Simulation summary

MgIn2SnO6 (space group R3) | LAK | theoretical largest spacing between adjacent energy levels near the Fermi level: 2.751 eV | theoretical energy separation between the highest filled and lowest empty states: 2.751 eV
KSrBrI2 (space group Cmcm), neutral antisite potassium on the strontium sublattice, calculated in a cell of 30 atoms | HSE06 | theoretical largest spacing between adjacent energy levels near the Fermi level: 4.362 eV | total spin moment per cell: 1 μB | largest single-site spin moment (m_max): 0.168 μB
Cd2HgZn5S8 (space group P1) | r2SCAN | theoretical largest spacing between adjacent energy levels near the Fermi level: 1.742 eV | theoretical energy separation between the highest filled and lowest empty states: 1.742 eV
Bi3Sb3S4Te5 (space group P1), Si substituting for Bi (next to 3 S and 3 Te), 1 in 6 | optB88-vdW | theoretical largest spacing between adjacent energy levels near the Fermi level: 0.555 eV | theoretical energy separation between the highest filled and lowest empty states: 0.000 eV
Zn4Se3Te (space group Amm2) | HSE06 | theoretical largest spacing between adjacent energy levels near the Fermi level: 1.790 eV | theoretical energy separation between the highest filled and lowest empty states: 1.790 eV
Mg2Cd3Se2Te3 (space group Imm2), neutral vacancy on the tellurium sublattice (next to 2 Cd and 2 Mg), calculated in a cell of 30 atoms | PBEsol | theoretical largest spacing between adjacent energy levels near the Fermi level: 1.248 eV | theoretical energy separation between the highest filled and lowest empty states: 1.248 eV
Mg3MoN4 (space group Pmn21), gallium atom occupying a magnesium lattice site (site 1 of 2), 1/12 substitution | RS-DDH | theoretical largest spacing between adjacent energy levels near the Fermi level: 3.467 eV | total spin moment per cell: 1 μB | largest single-site spin moment (m_max): 0.278 μB
YVO3 (space group Pnma), bromine atom occupying an oxygen lattice site (4-fold site), 1/24 substitution | HSE06 (remark: doubtful) | theoretical largest spacing between adjacent energy levels near the Fermi level: 1.127 eV; vs measured: undoped YVO3 (orthorhombic perovskite, G-type spin and C-type orbital order, Pnma): band gap = 1.5 eV (single crystal, 10 K, reflectivity with Kramers-Kronig analysis)
SrAg2SnS3Se (space group P1), In substituting for Sn, 1 in 4 | PBEsol (remark: doubtful) | theoretical largest spacing between adjacent energy levels near the Fermi level: 0.220 eV
SnSi11 (space group C222), neutral antisite tin on the silicon sublattice (site 2 of 5), calculated in a cell of 48 atoms | PBEsol | theoretical largest spacing between adjacent energy levels near the Fermi level: 0.302 eV | theoretical energy separation between the highest filled and lowest empty states: 0.302 eV
ScGeTaO6 (space group P42nm) | HSE06 | theoretical largest spacing between adjacent energy levels near the Fermi level: 4.052 eV | theoretical energy separation between the highest filled and lowest empty states: 4.052 eV
CdBi2PbO6 (space group R3) | HISS | theoretical largest spacing between adjacent energy levels near the Fermi level: 3.787 eV | theoretical energy separation between the highest filled and lowest empty states: 3.787 eV
In2Te3 (indium(III) telluride) (space group Cm), bismuth atom occupying a tellurium lattice site (3-fold site), 1/21 substitution | MS-PBEl | theoretical largest spacing between adjacent energy levels near the Fermi level: 0.497 eV | theoretical energy separation between the highest filled and lowest empty states: 0.000 eV; vs measured: undoped In2Te3 (F-43m): band gap = 1.0 eV (298 K)
Na2SnF6 (sodium hexafluorostannate) (space group P-31m), neutral vacancy on the fluorine sublattice, calculated in a cell of 27 atoms | HSE06 | theoretical largest spacing between adjacent energy levels near the Fermi level: 4.005 eV | theoretical energy separation between the highest filled and lowest empty states: 1.907 eV | total spin moment per cell: 1 μB | largest single-site spin moment (m_max): 0.160 μB
InGa2Al3As6 (space group R3), carbon atom occupying an arsenic lattice site (site 3 of 4), 1/24 substitution | r2SCAN | theoretical largest spacing between adjacent energy levels near the Fermi level: 1.355 eV | theoretical energy separation between the highest filled and lowest empty states: 0.000 eV
Ca2BeN2 (space group I4/mmm), carbon atom occupying a nitrogen lattice site, 1/10 substitution | mBJ | theoretical largest spacing between adjacent energy levels near the Fermi level: 1.426 eV | theoretical energy separation between the highest filled and lowest empty states: 0.000 eV
Ga2GeO5 (space group Pnnm), Se substituting for O (site 2 of 4), 1 in 20 | B3LYP | theoretical largest spacing between adjacent energy levels near the Fermi level: 3.496 eV | theoretical energy separation between the highest filled and lowest empty states: 3.496 eV
AgVO3 (space group P1) | HSE06 (remark: doubtful: it relaxed to a cell whose proportions differ from the given one's by over 8%) | theoretical largest spacing between adjacent energy levels near the Fermi level: 3.379 eV | theoretical energy separation between the highest filled and lowest empty states: 3.379 eV
GaAl5PAs5 (space group Pmm2), antimony atom occupying a phosphorus lattice site, 1/4 substitution | GW (G0W0@PBEsol) | theoretical largest spacing between adjacent energy levels near the Fermi level: 1.584 eV | theoretical energy separation between the highest filled and lowest empty states: 1.584 eV
GaAl5As2Sb4 (space group P3m1) | HSE06 | theoretical largest spacing between adjacent energy levels near the Fermi level: 0.832 eV | theoretical energy separation between the highest filled and lowest empty states: 0.832 eV
CaMoO4 (calcium molybdate) (space group I41/amd), neutral vacancy on the oxygen sublattice, calculated in a cell of 48 atoms | DD-RSH-CAM (remark: doubtful) | theoretical largest spacing between adjacent energy levels near the Fermi level: 3.937 eV; vs measured: undoped CaMoO4 (I41/a): band gap = 3.87 eV (powder, optical band gap)
Pb5SnS4Se2 (space group Pm) | HSE06 | theoretical largest spacing between adjacent energy levels near the Fermi level: 0.691 eV | theoretical energy separation between the highest filled and lowest empty states: 0.691 eV
TiSn3S7Se (space group R3m), iodine atom occupying a sulfur lattice site (site 3 of 3), 1/14 substitution | HSE06 | theoretical largest spacing between adjacent energy levels near the Fermi level: 0.942 eV | theoretical energy separation between the highest filled and lowest empty states: 0.000 eV
CdZn3Te4 (space group Pmm2), neutral Te vacancy (next to 2 Cd and 2 Zn), 32-atom cell | GW (G0W0@r2SCAN) | theoretical largest spacing between adjacent energy levels near the Fermi level: 2.484 eV | theoretical energy separation between the highest filled and lowest empty states: 2.484 eV
Cs2SnCl4Br2 (space group I4/mmm), oxygen atom occupying a chlorine lattice site, 1/16 substitution | PBEsol | theoretical largest spacing between adjacent energy levels near the Fermi level: 1.212 eV | theoretical energy separation between the highest filled and lowest empty states: 1.212 eV
Sn3PO4F3 (space group R3), arsenic atom occupying a phosphorus lattice site, 1/4 substitution | HSE06 | theoretical largest spacing between adjacent energy levels near the Fermi level: 4.878 eV | theoretical energy separation between the highest filled and lowest empty states: 4.878 eV; vs measured: undoped Sn3PO4F3 (R3): band gap = 4.31 eV (powder, 295 K, diffuse reflectance)
zinc blende boron phosphide, antimony atom occupying a boron lattice site, 1/27 substitution | HSE06 | theoretical largest spacing between adjacent energy levels near the Fermi level: 1.505 eV | theoretical energy separation between the highest filled and lowest empty states: 0.000 eV; vs measured: undoped BP (adamantine, F-43m): band gap = 2.0 eV (300 K)
Ge7Si (space group P21/m) | HSE06 | theoretical largest spacing between adjacent energy levels near the Fermi level: 0.505 eV | theoretical energy separation between the highest filled and lowest empty states: 0.505 eV
Ba3SrTa2O9 (space group P-3m1) | DSH | theoretical largest spacing between adjacent energy levels near the Fermi level: 6.175 eV | theoretical energy separation between the highest filled and lowest empty states: 6.175 eV
Cs4CdNi3F12 (space group R-3m) | B1WC | theoretical largest spacing between adjacent energy levels near the Fermi level: 4.600 eV | theoretical energy separation between the highest filled and lowest empty states: 4.600 eV | largest single-site spin moment (m_max): 1.745 μB
Sn5S8Se2 (space group P-3m1), germanium atom occupying a tin lattice site (site 1 of 3), 1/15 substitution | LAK | theoretical largest spacing between adjacent energy levels near the Fermi level: 1.094 eV | theoretical energy separation between the highest filled and lowest empty states: 1.094 eV; vs measured: undoped SnS1.6Se0.4 (alloy, P-3m1): band gap = 1.9 eV (300 K, piezoreflectance)
Ta2O5 (tantalum pentoxide) (space group Cmmm), chromium atom occupying a tantalum lattice site, 1/8 substitution | HSE06 | theoretical largest spacing between adjacent energy levels near the Fermi level: 2.415 eV | theoretical energy separation between the highest filled and lowest empty states: 2.415 eV | total spin moment per cell: 1 μB | largest single-site spin moment (m_max): 1.005 μB; vs measured: undoped Ta2O5 (phase not stated): band gap = 4.2 eV (300 K)